DFT results

In experiments on HfO2 (P21/c), the volume is 11.53 Å³/atom (diffraction). PBE predicts that monoclinic hafnium oxide has an average volume per atom of 12 Å³/atom.
As measured, TiH2 (Fm-3m) has a volume of 7.42 Å³/atom (diffraction). r2SCAN gives delta-titanium hydride an average volume per atom of 7 Å³/atom.